First-principles data

1. NiSi (space group P6_3/mmc, No. 194), started as NiAs type: PW91 DOS within ~0.2 eV of EF 0.442 states/eV per atom, mean Fermi speed 6.970 10⁵ m/s
2. CrSe2, sheet: DFT-PBEsol (remark: not the ground state) WF 5.39 eV
3. zinc-blende HgSe, +2.4% biaxial strain in the (001) plane: DFT (LDA) atomic volume 28.4 Å^3/atom; vs observed: unstrained HgSe (F-43m): volume = 28.07 Å³/atom (diffraction)
4. ordered HgSe0.5Te0.5 (space group P3m1, No. 156), +3% uniaxial strain along [11-20]: DFT-r2SCAN (remark: without LO-TO splitting) top zone-centre optical mode 157 cm⁻¹
5. WMoSe4, sheet: DFT-PBEsol (remark: without LO-TO splitting) top zone-centre optical mode 343 cm⁻¹
6. w-BN, -2.4% biaxial strain in the (0001) plane: PET-OMAD-S (machine-learned potential) atomic volume 5.6 Å^3/atom; vs observed: unstrained BN (F-43m): volume = 5.91 Å³/atom (diffraction)
7. SeS2 (space group C2, No. 5), C2 order with 67% unlike pairs: GW (G0W0@PBE) calculated Eg 2.21 eV
8. AgNiCo2 (space group R3m, No. 160): EAM (force field) bulk modulus B0 141 GPa
9. InBAs2 (space group R3, No. 146): r2SCAN+D3(BJ) (remark: doubtful: it includes the strain energy of another functional's geometry) formation energy 0.28 eV atom⁻¹
10. TiCs4GeCl12 (space group R-3m, No. 166): DFT (LDA) (remark: doubtful: it includes the strain energy of another functional's geometry) formation energy -1.82 eV atom⁻¹
11. FeNiB2 (space group Pmc21), +1.5% biaxial strain in the (001) plane: revPBE (remark: doubtful) DOS within ~0.2 eV of EF 0.175 states/eV per atom
12. HgMgH3F (space group Amm2, No. 38), at 2 GPa: MACE-MPA-0 (machine-learned potential) atomic volume 12.0 Å^3/atom
13. ordered GaP0.75As0.25 (space group Amm2, No. 38), at 6 GPa: PBE0@PBE calculated Eg 2.59 eV; vs observed: GaP0.75As0.25 (alloy, F-43m): band gap = 2.12 eV (300 K, indirect, single-crystal epitaxial film, optical measurement)
14. Y2Ru2GeSi (space group Pmn21): DFT-PBE atomic volume 18.4 Å^3/atom
15. Pb2Se2VO8Cl (space group P2_1, No. 4), at 2 GPa: DFT-r2SCAN longest O bond length in the first coordination shell 1.966 angstrom, volume strain εV -3.849 %
16. MnFeNi2 (space group Pmmm): DFT-PBEsol (remark: not the ground state) lattice constant a 2.442 angstrom, b 3.550 angstrom, c-axis length 4.901 angstrom, density 8.917 g cm⁻³, average nearest-neighbour interatomic distance 2.442 angstrom, shortest bond length from Fe to its first coordination sphere 2.442 angstrom
17. HgCuAuI4 (space group P222, No. 16): MACE-MPA-0 (machine-learned potential) formation energy -0.31 eV atom⁻¹
18. B2NP (space group Cm), +1.5% biaxial strain in the (001) plane, other dimensions held: HSE06@PBE calculated Eg 1.87 eV
19. antifluorite Li2S (space group Fm-3m, No. 225), +2% biaxial strain in the (001) plane: HSE06@PBE calculated direct gap Eg,dir 5.174 eV
20. PtZrS2Se2, sheet, +3% uniaxial strain in its plane, at right angles to a shortest lattice vector, other dimensions held: revPBE me* 0.44 m_0
21. anti-La2O3-type Mg3Sb2, +1% biaxial strain in the (11-20) plane: DFT-r2SCAN strain energy 1.319 meV/atom, mean in-plane normal stress in the tension-positive convention 0.810 GPa
22. CoFeB2 (space group P2_1/m, No. 11), -1.5% uniaxial strain along [010]: DFT-PBE total magnetic moment per atom 0.27 μB/atom
23. ordered Sn0.25Si0.75O2 (space group P1, No. 1): rigid-ion Morse (force field) (remark: doubtful: it relaxed to a cell whose proportions differ from the given one's by over 8%) atomic volume 20.5 Å^3/atom
24. Ga3PAs2 (space group P3m1, No. 156): GFN1-xTB (tight binding) (remark: without LO-TO splitting) top zone-centre optical mode 312 cm⁻¹
25. Ni2AuFe (space group Pmma, No. 51): DFT-PBEsol DOS within ~0.2 eV of EF 0.931 states/eV per atom, near-EF spin polarization -64.35 %, max. atomic spin moment ms 2.947 Bohr magnetons
26. Ni9PtFeMn (space group Amm2, No. 38), +2.4% biaxial strain in the (001) plane, other dimensions held: DFT-PBEsol average nearest-neighbour interatomic distance 2.468 angstrom, shortest bond length from Pt to its first coordination sphere 2.537 angstrom, longest Pt bond length in the first coordination shell 2.583 angstrom
27. ordered WS1.75Se0.25 (space group Pm, No. 6): GFN1-xTB (tight binding) directionally averaged hole effective mass (harmonic mean) 0.677 m_0
28. ordered InTe0.5Se0.5 (space group R3m, No. 160): PBE+D3(BJ) G_Hill 14.28 GPa, aggregate Young's modulus Y (VRH) 36.04 GPa, C11 56.62 GPa, C12 17.71 GPa, C13 12.99 GPa, C33 34.16 GPa
29. ordered CuInSe0.5S1.5 (space group C2, No. 5): PBE0 calculated direct gap Eg,dir 1.746 eV; vs observed: CuInSe0.5S1.5 (alloy, I-42d): band gap = 1.33 eV (film, 295 K, optical transmission)
30. PbAg2GeO4 (space group P-3m1, No. 164), at 6 GPa: DFT (LDA) DOS within ~0.2 eV of EF 0.352 states/eV per atom
31. BCT-ZnO, +0.5% biaxial strain in the (001) plane: DFT-PBE (remark: doubtful) static relative permittivity 10.3; vs observed: unstrained ZnO (P63mc): static permittivity = 8.5 (300 K)
32. Fe2PtNi (space group Cmmm), -2% biaxial strain in the (010) plane: DFT-PBEsol lattice constant a 5.034 angstrom, b 7.475 angstrom, c-axis length 2.560 angstrom, density 12.60 g cm⁻³, average nearest-neighbour interatomic distance 2.517 angstrom, shortest bond length from Fe to its first coordination sphere 2.517 angstrom